First-principles data

TaZn3 [P4/mmm]; DFT (LDA) (remark: without LO-TO splitting); highest Γ-point phonon frequency 240 1/cm
Au3AgZn4 [R-3m]; DFT-PBEsol (remark: without LO-TO splitting); highest Γ-point phonon frequency 164 1/cm
ferroelectric lithium metaniobate [R3c], biaxially strained by -1% in the (11-20) plane; hybrid DFT (HSE06) (remark: without LO-TO splitting); highest Γ-point phonon frequency 920 1/cm; vs observed: unstrained LiNbO3 (R-3): highest zone-centre phonon = 738 cm⁻¹ (powder, Raman scattering)
Pt3Au6ZnHg2 [Cmm2], biaxially strained by -1% in the (100) plane; DFT-PBEsol (remark: without LO-TO splitting); highest Γ-point phonon frequency 166 1/cm